With GGA-PBEsol, we obtain for AlInScN₃ [P3̄m1] (P3̄m1 chemical order, 33% hetero-pairs) a volume per atom of 10.7 A^3/atom.
Calculations on GeBiSbTe₄ [I4̄m2] with WC yield a volume per atom of 32.2 A^3/atom.
With rVV10, we obtain for Ge2Ga2Te5 [P-3m1] a volume per atom of 28.5 A^3/atom.
As measured, HfSiO4 (I41/amd) has a volume of 10.73 Å³/atom (diffraction). Calculations on HfSiO4 [P21/m] with GGA-PBE yield a volume per atom of 11.0 A^3/atom.
Calculations on La2RuAlO6 [P4/mmm] (at 1.5 GPa) with CHGNet 0.3.0 (machine-learned potential) yield a volume per atom of 11.8 A^3/atom.
Measurements on Cu2CaSi2 (I4/mmm) at ambient pressure find a volume of 16.32 Å³/atom (diffraction). With LDA, we obtain for Cu₂CaSi₂ [I4/mmm] (at p = 4 GPa) a volume per atom of 14.8 A^3/atom.
With LDA, we obtain for ReSnS₂Se₂ [P3m1] a volume per atom of 20.2 A^3/atom.
Calculations on ReWSr₂O₆ [Fm3̄m] with GGA-PBEsol yield a volume per atom of 12.5 A^3/atom.
As measured, unstrained WNiO4 (P2/c) has a volume of 10.65 Å³/atom (diffraction). With PET-OMat-S (machine-learned potential), we obtain for wolframite WNiO₄ (+0.75% [001] uniaxial strain) a volume per atom of 11.2 A^3/atom.
With PBE+U, we obtain for CdFe₄Li₃O₈ [C2/m] a volume per atom of 10.2 A^3/atom.
Calculations on ScGaO3 [R3c] (-2% uniaxial strain along [0001]) with PET-OMat-S (machine-learned potential) yield a volume per atom of 10.9 A^3/atom.
With optB88-vdW, we obtain for NiIr₃GeSi₃ [Pm] a volume per atom of 14.7 A^3/atom.
Measurements on NiFe (P4/mmm) find a volume of 11.49 Å³/atom (diffraction). With GGA-PBEsol, we obtain for NiFe [R3̄m] a volume per atom of 10.7 A^3/atom.
Calculations on Ga₂AlIn₃P₆ [P31m] with GFN1-xTB (tight binding) yield a volume per atom of 23.9 A^3/atom.
Experiment gives Fe3Pt (Pm-3m) a volume of 12.97 Å³/atom (diffraction). With GGA-PBE, we obtain for L12-ordered Fe₃Pt a volume per atom of 13.1 A^3/atom.
Calculations on MoWSe₄ [P3̄m1] with rev-vdW-DF2 yield a volume per atom of 20.6 A^3/atom.